DFT results

In experiments on Ta (Im-3m), the volume is 18.06 Å³/atom (diffraction). We ran LDA on bcc Ta and found that its cell volume per atom is 17.2 Å³/atom. As measured, AgTlSe (Pnma) has a volume of 25.11 Å³/atom (diffraction). We ran r²SCAN on tetragonal AgTlSe (space group P4/nmm) and found that its cell volume per atom is 25.9 Å³/atom. When tetragonal CdCoLa2Mg (space group P4/mmm) is calculated with PBEsol, the cell volume per atom is 26.3 Å³/atom. When NbVC2 (space group Pmmm) (3 + 3 superlattice) is calculated with rMS-RPBEl, the cell volume per atom is 10.2 Å³/atom.